As measured, HfO2 (phase not stated) has an electron affinity of 2.7 eV.
Task: estimate the DFT-PBE result for a (100)-oriented surface of tetragonal HfO₂ (hafnia) (space group P4₂/nmc, No. 137) (7.1 Å thick).
Answer: conduction band minimum below the vacuum level 1.97 eV

Q: What does DFT-r2SCAN give for trigonal Ga6 N1 P5 (space group P31m, No. 157)?
A: The effective mass of electrons is 0.15 m0.

Task: estimate the DFT-PBEsol result for CoCu5 (space group P2/m).
Answer: DOS near EF (about ±0.2 eV) 0.543 states/eV per atom, spin polarisation in the vicinity of the Fermi level -37.85 % and max. atomic spin moment ms 1.335 μB

Task: estimate the DFT-PBEsol result for a (101̄0) slab of Ag (silver) (film thickness ~10 Å).
Answer: electron work function 4.54 eV

Task: estimate the vdW-DF-cx result for a neutral Oᵢ center in trigonal Pt1 S1 Se1 (space group P3m1, No. 156) (supercell of 36 atoms).
Answer: DOS near EF (about ±0.4 eV) 0.150 states/eV per atom

Task: estimate the PET-OMAD-S (machine-learned potential) result for orthorhombic ordered Hf₀.₅Ti₀.₅Si (space group Pmc2₁, No. 26).
Answer: formation energy per atom -0.85 eV per atom

Task: estimate the DFT (LDA) result for a neutral v_Se center (site 5 of 7) in trigonal ordered GaTe₀.₁₂₅Se₀.₈₇₅ (space group P3m1, No. 156) (48-atom supercell, referenced to the pure elements) (remark: doubtful: it includes the strain energy of another functional's geometry).
Answer: formation energy E_f 3.12 eV

Task: estimate the SevenNet-0 (machine-learned potential) result for InGaPSb (space group Pm).
Answer: formation energy per atom -0.17 eV per atom

Q: What does PET-MAD-S 1.6 (machine-learned potential) give for SiGe (space group P-6m2)?
A: The atomic volume is 21.4 Å3/atom.

Q: What does PET-MAD-S 1.6 (machine-learned potential) give for a 2D form of ordered GeTe₀.₇₅Se₀.₂₅ (remark: doubtful: it relaxed to a cell whose proportions differ from the given one's by over 8%)?
A: The formation energy per atom is -0.01 eV per atom.

Task: estimate the PBE+D3(BJ) result for a neutral v_S center (site 3 of 3) in trigonal Nb1 S3 Se1 W1 (space group P3m1, No. 156) ((0001)-oriented, in-plane biaxial strain of +2%, supercell size 24 atoms) (remark: doubtful).
Answer: DOS near EF (about ±0.4 eV) 0.461 states/eV per atom

Q: What does DFT-PBEsol give for the (001) surface of pyrite-type CdS2 (space group Pa-3) (6.3 Å film)?
A: The γ_surf is 0.27 J/m2.

Task: estimate the PET-MAD-S 1.6 (machine-learned potential) result for an Al_Ge center (site 4 of 4) in monoclinic ordered PtGe₀.₅Si₀.₅ (space group Pm, No. 6) (sublattice concentration 1/8).
Answer: substitution energy E_sub -1.34 eV

When Al1 Ga2 N3 (alloy, P63mc) is measured, the band gap is 4.09 eV (film, photoluminescence peak).
Task: estimate the DFT-PBE result for a neutral Ga_Al center in tetragonal Al1 Ga2 N3 (space group I4̄m2, No. 119) (supercell of 30 atoms).
Answer: theoretical largest energy gap near the Fermi level 2.466 eV and theoretical ε(lowest unoccupied) − ε(highest occupied) 2.466 eV

Q: What does MACE-MPA-0 (machine-learned potential) give for rhombohedral Al4 In3 O12 Y1 (space group R3, No. 146)?
A: The formation energy per atom is -2.58 eV per atom.

Task: estimate the DFT-PBE result for tetragonal ordered Mo₀.₅W₀.₅O₃ (space group P4mm, No. 99).
Answer: cell length a 5.324 angstrom and cell parameter along the c axis 4.078 angstrom

Task: estimate the EAM (force field) result for monoclinic Co1 Fe8 Ni7 (space group P2/m, No. 10).
Answer: bulk modulus B 139 GPa

Q: What does DFT-PBEsol give for a (100)-oriented orthorhombic ordered GaSe₀.₅S₀.₅ surface (space group Pmn2₁, No. 31) (7.5 Å thick)?
A: The theoretical electronic band gap is 1.28 eV.

Task: estimate the DFT-PBEsol result for a 2D form of Al2 B1 N3.
Answer: mean distance to the closest neighbouring atom 1.578 angstrom, thickness between the outermost atoms 0.000 angstrom, cell length a 5.047 angstrom, mean interatomic distance between boron and its 3 nearest neighbouring atoms 1.467 angstrom and mean interatomic distance between aluminum and its 3 nearest neighbouring atoms 1.800 angstrom

Task: estimate the PET-MAD-S 1.6 (machine-learned potential) result for orthorhombic ordered W₀.₇₅Mo₀.₂₅ (space group Immm, No. 71).
Answer: atomic volume 15.9 Å3/atom

Q: What does DFT-PBE give for TiNiSi (space group F-43m) (remark: without LO-TO splitting)?
A: The ω_max(Γ) is 328 1/cm.

Task: estimate the DFT-r2SCAN result for a (010)-oriented hexagonal ordered TiSi₀.₅Ge₀.₅ surface (space group P6̄m2, No. 187) (3.5 Å thick) (remark: doubtful).
Answer: DOS near EF (about ±0.2 eV) 0.375 states/eV per atom

Q: What does HSE03 give for a (112̄0)-oriented rhombohedral Al1 In1 O4 Zn1 surface (space group R3m, No. 160) (4.9 Å thick)?
A: The theoretical electronic band gap is 2.41 eV.

Task: estimate the PET-MAD-S 1.6 (machine-learned potential) result for Mg2Cd2HgS5 (space group R3m).
Answer: bulk modulus B 58 GPa